DFT results

1. Cd4SeSPo2 in Aem2: PET-MAD-S 1.6 (machine-learned potential) heat of formation -0.6 eV atom⁻¹
2. VNiCoGa in F-43m: SevenNet-l3i5 (machine-learned potential) (remark: without LO-TO splitting) ω_max(Γ) 183 cm-1
3. RbCrSe2 in R-3m: DFT-PBEsol Poisson's ratio (Hill) 0.255, polycrystalline longitudinal sound velocity 4.132 km/s, shear sound speed (polycrystalline) 2.370 km/s, Debye temperature from elastic constants 272.3 K
4. Ga2SeTe2 in R-3m: DFT (LDA) heat of formation -0.2 eV atom⁻¹
5. hexagonal close-packed Ni, +1.5% axial strain in the [0001] direction: WC density of states within about 0.2 eV of the Fermi energy 1.939 states/eV per atom, mean magnitude of the group velocity on the Fermi surface 2.224 10⁵ m/s, spin polarisation near the Fermi level -82.30 %, largest single-site spin moment (m_max) 0.657 μ_B; vs expt.: unstrained Ni (fcc, Fm-3m): ordered moment 0.6 μB (for Ni, 0 K, neutron diffraction)
6. Ti2RuRhCo2Al2 in P-4m2: vdW-DF-cx density of states within about 0.2 eV of the Fermi energy 0.540 states/eV per atom, largest single-site spin moment (m_max) 0.000 μ_B
7. C5FeO5 in C2/c, under 2 GPa: rVV10 (remark: doubtful) hole eff. mass (directional harmonic avg.) 5.202 mₑ
8. MnRuRhGa in R3m: DFT-PBEsol heat of formation -0.4 eV atom⁻¹
9. SrNiCuAu in Pm, (100)-plane biaxial strain: +1%: DFT-r2SCAN density of states within about 0.2 eV of the Fermi energy 0.465 states/eV per atom, E_strained − E_unstrained 1.283 meV/atom, average in-plane stress (tensile positive) 1.038 GPa
10. Cr3IrN in Pm-3m: RPA@r²SCAN (remark: doubtful: it includes the strain energy of another functional's geometry) heat of formation -0.3 eV atom⁻¹
11. K4Te3Se in Pm: DFT-HSE06 photon energy at which the absorption coefficient reaches 10 μm⁻¹ 2.316 eV, reflectivity R(λ = 589 nm) 25.34 %, refractive index at 589 nm 3.027, 589 nm extinction coefficient 0.018, refractive index at 193 nm 2.025, 193 nm extinction coefficient 1.504
12. Fe3Cu5 in P2/m, at 8 GPa: DFT-PBEsol (remark: doubtful) a 5.030 Å, cell length b 3.436 Å, lattice parameter c 5.045 Å, volumetric mass density 9.243 g/cc, ⟨d_NN⟩ 2.438 Å, shortest center-to-vertex distance in the Fe coordination polyhedron 2.405 Å
13. Al5PtCo2 in I4/mmm: DFT-HSE06 density of states within about 0.2 eV of the Fermi energy 0.352 states/eV per atom, G_H 65.37 GPa, VRH Young's modulus 172.4 GPa, c11 277.6 GPa, c12 107.3 GPa, c13 129.0 GPa
14. Ca3MgSi6 in Pm: DFT-r2SCAN volumetric mass density 2.126 g/cc, ⟨d_NN⟩ 2.559 Å, a 6.496 Å, cell length b 4.153 Å, lattice parameter c 9.068 Å, lattice parameter β (conventional cell) 91.35 °
15. Ni3AgO4 in Fm-3m: PBE+U heat of formation -0.6 eV atom⁻¹
16. Pt4NiCu3 in P4/mmm, +3% axial strain in the [100] direction: DFT-HSE06 calculated band gap E_g 0.0 eV
17. FrKNaSb in P-3m1: DFT-HSE06 heat of formation -0.5 eV atom⁻¹
18. CdSbS2Cl in C2/m: r²SCAN+D3(BJ)-ATM atomic volume 24 Å³ per atom; vs expt.: CdSbS2Cl (Pnma): volume 23.80 Å³/atom (293 K, diffraction)
19. Mn6GaGe in P-6m2: DFT-PBEsol atomic volume 11 Å³ per atom
20. C2H6Cd in P2_1/c: CAM-B3LYP calculated min. direct gap 7.943 eV
21. K3Ca2F7 in I4/mmm: DFT-HSE06 calculated min. direct gap 8.132 eV, optical transition energy (median) 17.61 eV
22. Re5Ni in P4/mmm: PET-OMat-S (machine-learned potential) atomic volume 14 Å³ per atom
23. Hf6HgBi2 in P-62m: r²SCAN+rVV10 density of states within about 0.2 eV of the Fermi energy 0.498 states/eV per atom
24. HfTiN2H2 in P4mm: RPA@r²SCAN heat of formation -0.7 eV atom⁻¹